ScGaAl$_2$N$_4$ in #111, -0.8% (001) biaxial strain by B3LYP → computed band-gap energy 4.83 eV
YbH2 in Pnma, +2% uniaxial strain along [100] by rSCAN → average volume per atom 11.1 Å3/atom; vs lab value: unstrained YbH2 (Pnma): volume = 11.78 Å³/atom (diffraction)
LiMn4O8 in R-3m, -1% uniaxial strain along [0001] by DFT-PBEsol → average strain perpendicular to the loading direction 0.032 %
CdZn$_2$Sn in #216 by MACE-MPA-0 (machine-learned potential) → C$_{11}$ 36.16 GPa, C$_{12}$ 54.69 GPa, C$_{44}$ -17.98 GPa
Fe$_3$CdSn in #160 by DFT-PBE → average volume per atom 16.1 Å3/atom
Rb$_4$SrNi$_3$F$_{12}$ in #166 by DFT-r2SCAN → largest single-site spin moment (m$_{max}$) 1.750 Bohr magnetons
La$_2$Mg$_{17}$ in #166 by DFT-r2SCAN → density ρ 2.440 g/cc, mean nearest-neighbour (NN) spacing 3.045 Å, length of lattice vector a 10.33 Å, c-axis length 15.26 Å, avg. 1NN shell distance (Mg site) 3.177 Å
ordered InP$_{0.875}$As$_{0.125}$ in #146, -2.4% strain applied along the [0001] axis by DFT-r2SCAN → length of lattice vector a 10.33 Å, c-axis length 12.25 Å, density ρ 5.324 g/cc, mean nearest-neighbour (NN) spacing 2.534 Å, d$_{min}$(As–first shell) 2.588 Å, maximum distance from As to its first-shell neighbors 2.677 Å
PdRuFe$_4$ in #67 by DFT-PBE → maximum distance from Pd to its first-shell neighbors 3.066 Å
Y$_2$O$_3$ in #167, -1.6% (11$\bar{2}$0) biaxial strain by DFT-PBE → ε$_⊥$ (normal to the (11$\bar{2}$0) plane) 1.306 %
ordered Zr$_{0.25}$Ti$_{0.75}$O$_2$ in #115, external pressure of 16 GPa by DFT-PBE → relative volume change -7.957 %
Sb$_2$Te$_3$, two-dimensional crystal by DFT-HSE06 → ionization potential 5.08 eV